DFT results

According to PET-OMAD-S (machine-learned potential), beta-Si<sub>3</sub>N<sub>4</sub> has a volume per atom of 10 Å3/atom. As measured, it has a volume of 10.40 Å³/atom (295 K, diffraction).
According to GGA-PBEsol, TiO<sub>2</sub> in P3<sub>2</sub>21 has a volume per atom of 20 Å3/atom. When TiO2 (P42/mnm) is measured, the volume is 10.39 Å³/atom (diffraction).
According to PBE+D3(BJ), wurtzite ZnSe in P6<sub>3</sub>mc ((0001)-plane biaxial strain: +0.75%) has a volume per atom of 23 Å3/atom. As measured, unstrained ZnSe (P63mc) has a volume of 22.39 Å³/atom (diffraction).
At the PET-OMAD-S (machine-learned potential) level, Nb<sub>6</sub>PbSn in Pm-3 shows a volume per atom of 18 Å3/atom.
According to PET-OMat-S (machine-learned potential), Pb<sub>2</sub>SbVO<sub>6</sub> in Pmm2 has a volume per atom of 13 Å3/atom.
At the GGA-PBE level, YScAlN<sub>3</sub> in C2/m shows a volume per atom of 12 Å3/atom.
According to MACE-MPA-0 (machine-learned potential), HfSnS<sub>2</sub>Se<sub>2</sub> in Cm ((001)-plane biaxial strain: +1.6%) has a volume per atom of 26 Å3/atom.
At the PET-OMat-S (machine-learned potential) level, Ta3V8W in R3m (+2.4% biaxial strain in the (0001) plane) shows a volume per atom of 15 Å3/atom.
At the PET-OMat-S (machine-learned potential) level, CeNiSn in P6<sub>3</sub>/mmc (external pressure of 1 GPa) shows a volume per atom of 22 Å3/atom. Measurements on CeNiSn (Pnma) at ambient pressure find a volume of 21.77 Å³/atom (diffraction).
At the r²SCAN level, Co in Fm-3m shows a volume per atom of 11 Å3/atom. Measurements on it find a volume of 11.13 Å³/atom (291 K, diffraction).
At the GGA-PBE level, Cs<sub>2</sub>AgBiCl<sub>6</sub> double perovskite ((111)-plane biaxial strain: -2.4%) shows a volume per atom of 32 Å3/atom. As measured, unstrained Cs2AgBiCl6 (Fm-3m) has a volume of 31.43 Å³/atom (293 K, diffraction).
According to PBE+D3(BJ), TiPtS4 in P2/m has a volume per atom of 18 Å3/atom.
According to GGA-PBEsol, CoVO4 in Cmmm has a volume per atom of 9 Å3/atom.
At the GGA-PBE level, VNb2GeSi5 in I4mm shows a volume per atom of 14 Å3/atom.
According to rigid-ion Morse (force field), Ruddlesden-Popper Sr2ZrO4 in I4/mmm (+0.8% biaxial strain in the (001) plane) has a volume per atom of 16 Å3/atom.
At the GGA-PBE level, hcp Cr shows a volume per atom of 12 Å3/atom. When Cr (Im-3m) is measured, the volume is 11.99 Å³/atom (diffraction).